DFT results

HfZrO4 in Cmmm by DFT-PBEsol -> atomic volume 12.6 Å3/atom
Sr2ZrPbO6 in Fm-3m, #225 by DFT-PBEsol -> atomic volume 14.6 Å3/atom
Ga2Te5 in I4/m, #87 by PET-MAD-S 1.6 (machine-learned potential) -> atomic volume 32.4 Å3/atom
ordered Cd0.5Zn0.5Ga2O4 in C2/m, #12 by DFT-PBE -> atomic volume 11.3 Å3/atom
NaLiCO3 in C2/m by DFT-PBEsol -> atomic volume 10.8 Å3/atom; vs measured: NaLiCO3 (P1): volume = 10.78 Å³/atom (295 K, diffraction)
CdHg3Te4 in P-43m by DFT-PBEsol -> atomic volume 34.5 Å3/atom
Bi2Te3-type In2Te3 in R-3m, #166 by DFT-PBE -> atomic volume 31.6 Å3/atom; vs measured: In2Te3 (F-43m): volume = 35.18 Å³/atom (diffraction)
Si2CGe in P3m1, #156 by DFT-PBEsol -> atomic volume 15.1 Å3/atom
zinc-blende InBi by SevenNet-0 (machine-learned potential) -> atomic volume 40.2 Å3/atom; vs measured: InBi (P4/nmm): volume = 29.88 Å³/atom (diffraction)
ordered MgSe0.75Te0.25 in Cm, #8 by DFT-PBEsol -> atomic volume 27.8 Å3/atom
ordered ThSe0.5S2.5 in Pm, #6 by SevenNet-l3i5+D3(BJ) (machine-learned potential) -> atomic volume 25.5 Å3/atom
ordered BaSi0.5Ge1.5 in Imm2, #44 by PET-MAD-S 1.6 (machine-learned potential) -> atomic volume 27.4 Å3/atom
Mn2As in P4/nmm by DFT-PBEsol -> atomic volume 13.2 Å3/atom; vs measured: volume = 14.86 Å³/atom (diffraction)
Cd3TeSSe in Cm, #8 by Stillinger-Weber (force field) -> atomic volume 28.6 Å3/atom
InGaAlP3 in Cm, #8 by SevenNet-0+D3(BJ) (machine-learned potential) -> atomic volume 21.8 Å3/atom
Mo2Fe in Fmmm, #69 by SevenNet-0 (machine-learned potential) -> atomic volume 14.3 Å3/atom